Computed values

At the r2SCAN meta-GGA level, the (110) surface of Ti2WGa (P4/mmm) shows an E<sub>surf</sub> of 2.4 J/m2.
At the HSE06 hybrid DFT level, Tl2SnAs2S6 (P-3) shows a theoretical band gap of 1.7 eV. Experimentally, Tl2SnAs2S6 (P-3) has a band gap of 1.68 eV (powder, diffuse reflectance).
According to r2SCANh, MgIn2Te4 (I-4) has a theoretical band gap of 2.2 eV.
At the r2SCAN meta-GGA level, a TiP-type hafnium phosphide(10-10) slab shows an E<sub>surf</sub> of 1.4 J/m2.